## AuCuHgI$_4$ (P222, #16)
GGA-PBEsol results
remark: without LO-TO splitting
highest Γ-point phonon frequency: 165 cm-1

## LaYSc$_2$O$_6$ (I$\bar{4}$2m, #121)
MACE-MPA-0 (machine-learned potential) results
remark: without LO-TO splitting
highest Γ-point phonon frequency: 746 cm-1

## ordered Hf$_{0.5}$Zr$_{0.5}$GeO$_4$ (I$\bar{4}$m2, #119), under biaxial strain of -1.5% in the (001) plane
GGA-PBEsol results
remark: without LO-TO splitting
highest Γ-point phonon frequency: 915 cm-1

## Ba$_3$HfTi$_2$O$_9$ (P4/mmm, #123)
SevenNet-l3i5 (machine-learned potential) results
remark: without LO-TO splitting
highest Γ-point phonon frequency: 661 cm-1

## B1 CsF
GGA-PBE results
remark: without LO-TO splitting
highest Γ-point phonon frequency: 103 cm-1
expt.: CsF (Fm-3m): highest zone-centre phonon 127 cm⁻¹ (film, far-infrared transmission)

## zinc-blende Sn$_{0.5}$Si$_{0.5}$, under biaxial strain of -1.5% in the (111) plane
PET-MAD-S 1.6+D3(BJ) (machine-learned potential) results
remark: without LO-TO splitting
highest Γ-point phonon frequency: 352 cm-1

## CdMgS2 (P3m1)
PET-OMat-S (machine-learned potential) results
remark: without LO-TO splitting
highest Γ-point phonon frequency: 316 cm-1

## FeBrCl, sheet
GGA-PBEsol results
remark: without LO-TO splitting
highest Γ-point phonon frequency: 271 cm-1

## PtPdGe (I$\bar{4}$m2, #119)
PET-OMat-S (machine-learned potential) results
remark: without LO-TO splitting
highest Γ-point phonon frequency: 215 cm-1

## ordered Hg$_{0.5}$Zn$_{0.5}$Se$_{0.5}$Te$_{0.5}$ (R3m, #160)
r²SCAN results
remark: without LO-TO splitting
highest Γ-point phonon frequency: 175 cm-1

## HfRe$_2$ (P6$_3$/mmc, #194), under biaxial strain of +1.5% in the (0001) plane
GGA-PBEsol results
remark: without LO-TO splitting
highest Γ-point phonon frequency: 241 cm-1

## LiCd$_2$ (P6/mmm, #191), lattice parameters set to LiAg$_2$ values
GGA-PBEsol results
remark: without LO-TO splitting
highest Γ-point phonon frequency: 283 cm-1

## CSi$_3$ (P3m1, #156), -0.5% [0001] uniaxial strain
GGA-PBE results
remark: without LO-TO splitting
highest Γ-point phonon frequency: 705 cm-1

## CdCl$_2$ (Pnnm, #58)
PW91 results
remark: without LO-TO splitting
highest Γ-point phonon frequency: 262 cm-1

## WO$_3$ (Pm$\bar{3}$m, #221), -0.8% [001] uniaxial strain
GGA-PBEsol results
remark: without LO-TO splitting
highest Γ-point phonon frequency: 609 cm-1

## L12 Ni$_3$Al
GGA-PBEsol results
remark: without LO-TO splitting
highest Γ-point phonon frequency: 343 cm-1

## ordered Ta$_{0.5}$Nb$_{0.5}$N (Pm, #6)
PET-OMat-S (machine-learned potential) results
remark: without LO-TO splitting
highest Γ-point phonon frequency: 662 cm-1

## Ta$_2$O$_5$ (Cmmm, #65), under biaxial strain of +1% in the (100) plane
GGA-PBE results
remark: without LO-TO splitting
highest Γ-point phonon frequency: 817 cm-1

## Ga$_2$SiTe (P3m1, #156), under biaxial strain of +1% in the (0001) plane
PBE+D3(BJ) results
remark: without LO-TO splitting
highest Γ-point phonon frequency: 369 cm-1

## Pt$_2$CoNiSi$_4$ (Pm, #6)
MACE-MPA-0 (machine-learned potential) results
remark: without LO-TO splitting
highest Γ-point phonon frequency: 391 cm-1

## Pt$_2$Si$_3$ (P6$_3$/mmc, #194), +2.4% (0001) biaxial strain, out-of-plane dimension fixed
GGA-PBE results
remark: without LO-TO splitting
highest Γ-point phonon frequency: 307 cm-1

## AgIn2Sn2 (I4/mmm)
PET-OMAD-S (machine-learned potential) results
remark: without LO-TO splitting
highest Γ-point phonon frequency: 113 cm-1

## SrNbSbS$_6$ (P312, #149)
DFT-LDA results
remark: without LO-TO splitting
highest Γ-point phonon frequency: 368 cm-1

## C15 YCo$_2$
CHGNet 0.3.0 (machine-learned potential) results
remark: without LO-TO splitting
highest Γ-point phonon frequency: 136 cm-1

## SnSi$_2$O$_6$ (C222, #21), lattice parameters set to GeSi$_2$O$_6$ values
PET-MAD-S 1.6+D3(BJ) (machine-learned potential) results
remark: without LO-TO splitting
highest Γ-point phonon frequency: 1299 cm-1

## SrHgAsBr (Pmm2, #25)
PET-MAD-S 1.6 (machine-learned potential) results
remark: without LO-TO splitting
highest Γ-point phonon frequency: 231 cm-1

## Cs5RbF6 (P-3m1)
SevenNet-0 (machine-learned potential) results
remark: without LO-TO splitting
highest Γ-point phonon frequency: 208 cm-1

## YbMg$_2$Sb$_2$ (P$\bar{3}$m1, #164), under biaxial strain of +1.5% in the (0001) plane
GGA-PBEsol results
remark: without LO-TO splitting
highest Γ-point phonon frequency: 231 cm-1

## SnGe (F-43m), at 3 GPa
PET-OMat-S (machine-learned potential) results
remark: without LO-TO splitting
highest Γ-point phonon frequency: 237 cm-1

## CoAl (Pm-3m), on the lattice of RuAl
GGA-PBEsol results
remark: without LO-TO splitting
highest Γ-point phonon frequency: 247 cm-1

## ordered Mg$_{0.75}$Zn$_{0.25}$O (Pm$\bar{3}$m, #221), shear strain of +2.4% between the [001] and [110] directions
rigid-ion Morse (force field) results
remark: without LO-TO splitting
highest Γ-point phonon frequency: 656 cm-1

## ordered Mg$_{0.5}$Cd$_{0.5}$Ga$_2$O$_4$ (F$\bar{4}$3m, #216)
GGA-PBEsol results
remark: without LO-TO splitting
highest Γ-point phonon frequency: 731 cm-1